First-principles data

TaTi$_{2}$Ge$_{6}$ in C222
functional: HSE06 hybrid DFT
calculated band gap: 0.00 eV

Cu$_{2}$La$_{2}$O$_{5}$ in C2/m
functional: WC
calculated band gap: 0.00 eV

Hf2Ni4ZnIn in P-3m1
functional: r2SCAN meta-GGA
calculated band gap: 0.00 eV

(110)-oriented Ge$_{2}$C surface in I4$_{1}$/amd, t$_{film}$ = 7.4 Å
functional: HSE06 hybrid DFT
calculated band gap: 0.00 eV

ZrS in I41md
functional: mTASK
calculated band gap: 0.32 eV
observed: ZrS (NaCl type, Fm-3m): band gap 0 eV (a metal, no gap)

MnRh5In4 in P4/mmm, (101) surface, 6.2 Å film
functional: DFT (PBEsol)
calculated band gap: 0.00 eV

(100)-oriented Al$_{2}$Zn$_{2}$Sr surface in I4/mmm, t$_{film}$ = 4.2 Å
functional: DFT (PBEsol)
calculated band gap: 0.00 eV

AsP in C2/m, two-dimensional structure, 5-layer stack
functional: DFT (PBEsol)
calculated band gap: 0.00 eV
observed: bulk P0.5As0.5 (alloy, Cmce): band gap 0.26 eV (absorption edge from polarised infrared reflection)

(001)-oriented GaAu$_{6}$Mg$_{5}$ surface in Immm, t$_{film}$ = 20.8 Å
functional: DFT (PBEsol)
calculated band gap: 0.00 eV

(001)-oriented Ga$_{2}$Nb$_{3}$C surface in P4$_{1}$32, t$_{film}$ = 3.5 Å
functional: r2SCAN meta-GGA
calculated band gap: 0.00 eV

fcc Ir in Fm-3m, (311) surface, 6.9 Å film
functional: HSE03
calculated band gap: 0.00 eV
observed: bulk Ir (fcc, Fm-3m): band gap 0 eV (a metal, no gap)

Li2ZrF6 in P-31m, (11-20) surface, 10.0 Å film
functional: r2SCAN+rVV10
remark: doubtful: the cell isn't fully relaxed
calculated band gap: 6.70 eV

MnAlGe in I4mm
functional: HSE06 hybrid DFT
calculated band gap: 1.86 eV
observed: MnAlGe (P4/nmm): band gap 0 eV (metallic, no gap)

(010)-oriented Cd$_{4}$MgSeTe$_{4}$ surface in Cm, t$_{film}$ = 4.5 Å
functional: DFT-LDA
calculated band gap: 2.19 eV

(010)-oriented MoW$_{2}$Nb$_{2}$Ta surface in Amm2, t$_{film}$ = 6.8 Å
functional: r2SCAN+SOC
calculated band gap: 0.00 eV

BaTeS$_{3}$ in Pnma
functional: DFT (PBEsol)
calculated band gap: 1.74 eV

(11$\bar{2}$0)-oriented TiAlSiN surface in P6$_{3}$mc, t$_{film}$ = 4.2 Å
functional: DFT (PBEsol)
calculated band gap: 0.00 eV

RuSmGe in P4/nmm
functional: HSE03
calculated band gap: 0.00 eV

(11$\bar{2}$0)-oriented Pt$_{2}$YbB surface in P6$_{2}$22, t$_{film}$ = 8.9 Å
functional: HSE06 hybrid DFT
calculated band gap: 0.00 eV

YTlGeBr6 in P312, (11-20) surface, 3.6 Å film
functional: mBEEF
remark: doubtful: the cell's symmetry or starting geometry may have kept it from a lower structure
calculated band gap: 2.98 eV

Se4SnTl2Zn in I-42m, #121, (100) facet, 8.0 Å slab
functional: HSE06 hybrid DFT
calculated band gap: 1.63 eV

Sc2C in P-3m1, (11-20) surface, 8.2 Å film
functional: SOGGA
calculated band gap: 0.00 eV

(010)-oriented Ga$_{2}$InScN$_{4}$ surface in C2/m, t$_{film}$ = 4.7 Å
functional: HSE03
calculated band gap: 0.00 eV

TlF, (010)-oriented film, ~9 Å thick, outermost Tl replaced by Cs
functional: HSE06 hybrid DFT
calculated band gap: 4.24 eV

(100)-oriented PdSr$_{3}$Ba$_{2}$ surface in Immm, t$_{film}$ = 11.0 Å
functional: HSE06 hybrid DFT
calculated band gap: 0.00 eV

In3SbTe2 in P-3m1, (10-10) surface, 7.5 Å film
functional: HISS
calculated band gap: 0.72 eV

(11$\bar{2}$0)-oriented NiCo$_{2}$Ru$_{3}$ surface in P3m1, t$_{film}$ = 7.9 Å
functional: HSE06 hybrid DFT
calculated band gap: 0.00 eV

CuLaS$_{2}$ in Pnma
functional: sX-LDA
calculated band gap: 2.58 eV

(100)-oriented Al$_{4}$CuNiRu$_{2}$ surface in I4mm, t$_{film}$ = 10.0 Å
functional: r2SCAN meta-GGA
calculated band gap: 0.00 eV

TiO2-II in Pbcn, (110) surface, 7.0 Å film
functional: OFR2
calculated band gap: 3.05 eV
observed: TiO2 (Pbcn): band gap 3.18 eV (powder, nanostructure, valence-loss EELS and UV-VIS diffuse reflectance)

(100)-oriented Cu$_{2}$SrAs$_{2}$ surface in P4/nmm, t$_{film}$ = 6.4 Å
functional: HSE12s
calculated band gap: 0.00 eV
observed: bulk Cu2SrAs2 (I4/mmm): band gap 0 eV (metallic, no gap)

Hg$_{8}$N$_{4}$I$_{3}$Cl in P$\bar{3}$m1
functional: HSE06 hybrid DFT
calculated band gap: 1.69 eV